First-principles data

We ran r2SCAN+rVV10 on K2NiF4-type Rb2ZnF4 (I4/mmm) and found that its mean atomic volume is 16.3 Å³/atom.
When KBa2Te3 (potassium barium telluride) (C2/m, no. 12) is calculated with r2SCAN+rVV10, the mean atomic volume is 41.4 Å³/atom.
Experiment gives CaS (Fm-3m) a volume of 23.03 Å³/atom (diffraction). We ran HSEsol on rock-salt CaS (Fm-3m, no. 225) and found that its mean atomic volume is 22.5 Å³/atom.
We ran r2SCAN on BaRh3In2 (P6/mmm) and found that its mean atomic volume is 21.0 Å³/atom.
When CsBrF (I4/mmm, no. 139) is calculated with r2SCAN, the mean atomic volume is 30.9 Å³/atom.
When Bi2O2Te (I4/mmm) is calculated with r2SCAN+D4, the mean atomic volume is 20.1 Å³/atom.
We ran PBE on Fe2ZrO3F4 (Pmna) and found that its mean atomic volume is 19.3 Å³/atom.
We ran r2SCAN+rVV10 on Rb2CrBr2Cl2 (Cmce) and found that its mean atomic volume is 30.0 Å³/atom.
When Cs2MnO3 (cesium manganese oxide) (C2, no. 5) is calculated with r2SCAN+U, the mean atomic volume is 22.3 Å³/atom.
When Sr2FeO4 (I4/mmm) is calculated with r2SCAN, the mean atomic volume is 13.0 Å³/atom.
When RbBi3O4Br2 (Amm2, no. 38) is calculated with r2SCANh, the mean atomic volume is 21.7 Å³/atom.
Experiment gives BaHgSn (P63/mmc) a volume of 33.17 Å³/atom (diffraction). We ran r2SCAN on BaHgSn (P-6m2) and found that its mean atomic volume is 34.6 Å³/atom.
When Lu4Zr2O7N2 (C2/m, no. 12) is calculated with HSE06, the mean atomic volume is 12.7 Å³/atom.
When VNi4Be (P4/nmm) is calculated with r2SCAN, the mean atomic volume is 10.2 Å³/atom.
We ran r2SCAN+U on CuZn2Ti2F14 (P21) and found that its mean atomic volume is 12.5 Å³/atom.
When LiCoPdF6 (lithium cobalt palladium fluoride) (P42nm, no. 102) is calculated with r2SCAN, the mean atomic volume is 11.6 Å³/atom.